Calculations on KNa2P (R3m) with PBEsol yield an E_f of -0.3 eV per atom.

Calculations on Mg3HgO4 (P-43m) with SevenNet-0 (machine-learned potential) yield a V/N of 14 Å³/atom.

Calculations on ordered In₀.₂₅Al₀.₇₅P₀.₅Sb₀.₅ (R3m) with optB88-vdW yield a lowest optical-branch frequency at the BZ center (negative for an imaginary mode) of 42.19 cm^-1.

Calculations on InGa3P2Sb2 (P-4m2) with GW (G₀W₀@r2SCAN) yield a calculated band gap of 0.9 eV.

With GAM, we obtain for copper aluminium disulphide (P6₃/mmc) (uniaxial strain ∥ [11-20]: -1.2%) (remark: without LO-TO splitting) a maximum zone-center phonon frequency (no LO-TO splitting) of 467 cm^-1. In experiments on unstrained CuAlS2 (I-42d), the highest zone-centre phonon is 446 cm⁻¹ (single crystal, 300 K, Raman scattering).

With r2SCAN, we obtain for Pd₂AuZn₃ (P4/mmm) (+0.5% biaxial strain parallel to (001)) a DOS near E_F (about ±0.2 eV) of 0.295 states/eV per atom, an E(ε) − E(0) of 0.176 meV/atom and a mean in-plane stress σ_∥ (positive = tensile) of 0.501 GPa.

With MACE-MPA-0 (machine-learned potential), we obtain for Zn₂HgSeTe₂ (Cm) an arithmetic mean of the Voigt and Reuss shear moduli of 17.97 GPa, a Young's modulus E in the Hill approximation of 47.29 GPa, a Poisson's ratio (Hill) of 0.316, a longitudinal sound speed in the polycrystalline material of 3.289 km s⁻¹, a v_t (polycrystal) of 1.706 km s⁻¹ and a Θ_D (elastic) of 183.3 K.

Calculations on MnCo₂CuN (P4/mmm) with HSE06 (remark: without LO-TO splitting) yield a maximum zone-center phonon frequency (no LO-TO splitting) of 727 cm^-1.